In experiments on unstrained Se2Si (Ibam), the volume is 28.25 Å³/atom (diffraction).
Task: estimate the PBEsol+D3 result for orthorhombic Se2Si ((001) in-plane biaxial strain of +0.75%) (remark: doubtful: it relaxed to a cell whose proportions differ from the given one's by over 8%).
Answer: volume 26 A^3/atom

Task: estimate the PET-MAD-S 1.6 (machine-learned potential) result for trigonal C8Mo3Si5 in P3m1, trigonal ((0001) in-plane biaxial strain of +1.5%).
Answer: volume 11 A^3/atom

When KO3Ta (Pm-3m) is measured, the volume is 12.69 Å³/atom (298 K, diffraction).
Q: What does PBEsol give for cubic KO3Ta in Pm-3m, cubic?
A: The volume is 13 A^3/atom.

Q: What does PET-MAD-S 1.6 (machine-learned potential) give for orthorhombic MoW5 in Cmmm, orthorhombic (at p = 3 GPa)?
A: The volume is 16 A^3/atom.

Task: estimate the MACE-MPA-0 (machine-learned potential) result for tetragonal ordered Hf0.25Zr0.75O2 in I-42m, tetragonal.
Answer: volume 12 A^3/atom

Task: estimate the EAM (force field) result for FeCoPt in P3m1.
Answer: volume 12 A^3/atom

Task: estimate the r2SCAN result for trigonal Hg6S2SeTe3 in P31m, trigonal.
Answer: volume 31 A^3/atom

Task: estimate the PET-OMat-S (machine-learned potential) result for monoclinic GeSb2SnTe5 in Cm, monoclinic (+1% strain applied along the [001] axis).
Answer: volume 34 A^3/atom

Q: What does rigid-ion Morse (force field) give for SnSi2O6 in C2 (-1.6% biaxial strain in the (001) plane) (remark: doubtful: it relaxed to a cell whose proportions differ from the given one's by over 8%)?
A: The volume is 14 A^3/atom.

Task: estimate the vdW-DF-cx result for GeSiO4 in Cmmm.
Answer: volume 9 A^3/atom

Task: estimate the MEAM (force field) result for tetragonal Co5Fe9Ni2 in P4/mmm, tetragonal (-1.2% strain applied along the [100] axis).
Answer: volume 12 A^3/atom

In the lab, AgCrS2 (R3m) shows a volume of 18.11 Å³/atom (diffraction).
Task: estimate the MACE-MPA-0 (machine-learned potential) result for AgCrS2 in C2/m (remark: doubtful).
Answer: volume 20 A^3/atom